| compound | symmetry | system | observed | method | remark | result |
|---|---|---|---|---|---|---|
| Zn4SeTe3 | I-42m | - | - | PBEsol | - | hole mass (harmonic mean over directions) 0.191 m_e |
| yttrium gallium indium nitride Y2GaInN4 | #119 | - | - | PBEsol | - | hole mass (harmonic mean over directions) 0.823 m_e |
| In2PSb | P3m1 | - | - | PBEsol | - | shear modulus (Hill average) 23.05 GPa; Young's modulus (Hill average) 60.10 GPa; elastic constant C11 82.78 GPa; elastic constant C12 38.51 GPa; elastic constant C13 28.67 GPa; elastic constant C33 103.2 GPa |
| GeSiN2O | #4 | -1.5% biaxial strain in the (100) plane | - | GLLB-SC | doubtful | hole mass (harmonic mean over directions) 2.038 m_e |
| epsilon-In2S3 | - | - | - | LDA | - | energy relative to the I41/amd structure 0.03 meV/atom |
| Al7P6As | #8 | - | - | PBE | - | computed band gap 1.48 eV |
| manganese bismuth lead oxide Mn2Bi2Pb4O13 | #44 | - | - | r2SCAN | - | net moment 0.29 μB per atom |
| barium calcium hafnium oxide BaCaHf2O6 | #123 | - | - | PBEsol | without LO-TO splitting | top optical phonon 816 cm⁻¹ |
| gallium aluminum nitride Ga5Al3N8 | #8 | - | - | HSE06@PBE | - | computed smallest direct gap 3.824 eV |
| Pt2GeSi | #31 | +1.2% shear strain between [001] and [100] | - | LDA | - | computed band gap 0.00 eV |
| rutile SnO2 | - | +0.8% biaxial strain in the (001) plane | unstrained SnO2 (P42/mnm): volume = 11.91 Å³/atom (diffraction) | PBEsol | - | volume 12.3 Å³ per atom |
| W2GeSiO8 | #115 | - | - | PBEsol | - | volume 25.1 Å³ per atom |